First-principles data

crystal  symmetry  case  functional  remark  result  lab value
AgNb3O8  Cm, monoclinic  arsenic atom occupying an oxygen lattice site (As(O)) (site 7 of 8), substituted fraction x = 1/24  optB86b-vdW  doubtful  net spin moment of the cell 0.003 μB; largest spin moment on one atom 0.001 μB  -
Ga2InMg5  C222, orthorhombic  -  DFT (PBEsol)  -  mean distance from Mg to its 12 nearest neighbours 3.072 Å  -
Fe8Sn  I4/mmm, tetragonal  (001)-oriented surface, 3.6 Å thick layer  HSE06 hybrid DFT  doubtful  work function 4.5 eV  -
NiAl12  Im-3  -  DFT (PBEsol)  without LO-TO splitting  highest zone-center phonon frequency 334 cm-1  -
Sc2S3  C2/c  neutral O interstitial, 30-atom cell  MS2  -  computed widest gap near the Fermi level 1.607 eV; computed gap between filled and empty levels 1.607 eV  undoped Sc2S3 (Fddd): band gap 2.78 eV
LaNO2Sc2  P-3m1, trigonal  (11-20)-oriented surface, 9.7 Å thick layer  r2SCAN meta-GGA  -  work function 2.5 eV  -
Ge6Ni6Zr  P-31m, trigonal  -  r2SCAN meta-GGA  -  lattice constant a 5.076 Å; lattice constant c 7.737 Å  -
AgCs2F6Lu  Fm-3m, cubic  (110)-oriented surface, 12.9 Å thick layer  N12-SX  -  computed band gap 3.9 eV  -
YVO4  I41/amd  Sc substituting for V, 1 in 6  BEEF-vdW  doubtful: it includes the strain energy of another functional's geometry  substitution energy 3.9 eV  -
Ni2AuSn4  R-3m  (11-20) surface, 10.5 Å film  DFT (PBEsol)  -  density of states within about 0.2 eV of the Fermi level 0.492 states/eV per atom  -
A15 PtTi3  -  -  DFT (PBEsol)  -  volume 15 Å³/atom  volume 15.91 Å³/atom (diffraction)
ordered Mg0.25Cd0.25Hg0.5S  I-42m, tetragonal  thallium atom occupying a cadmium lattice site (Tl(Cd)), substituted fraction x = 1/8  r2SCAN+D3(BJ)-ATM  doubtful: the moment doesn't fit the electron count, so bands are partly filled on this k-mesh  net spin moment of the cell 0.750 μB; largest spin moment on one atom 0.154 μB  -
AgMg2Ni  Fm-3m, cubic  neutral magnesium vacancy (V(Mg)), 32-atom simulation cell, with respect to the elemental phases  optB88-vdW  doubtful: it includes the strain energy of another functional's geometry  formation energy 2.0 eV  -
Au2CoPdSn4  C2/m, monoclinic  -  MACE-MPA-0 (machine-learned potential)  -  shear modulus (Hill average) 30.75 GPa; Young's modulus (Hill average) 82.86 GPa; Poisson's ratio (Hill average) 0.347; longitudinal speed of sound in a polycrystal 3.588 km/s; transverse speed of sound in a polycrystal 1.735 km/s; elastic Debye temperature 210.4 K  -
sulvanite-type copper vanadium telluride  -  zinc atom occupying a copper lattice site (Zn(Cu)), substituted fraction x = 1/12  r2SCAN meta-GGA  -  net spin moment of the cell 1 μB; largest spin moment on one atom 1.010 μB  -
CsYIn2Br6  R3  neutral Y-on-In antisite (site 2 of 2), 30-atom cell  HSE06 hybrid DFT  -  computed widest gap near the Fermi level 2.162 eV; computed gap between filled and empty levels 0.745 eV; net spin moment of the cell 2 μB; largest spin moment on one atom 0.530 μB  -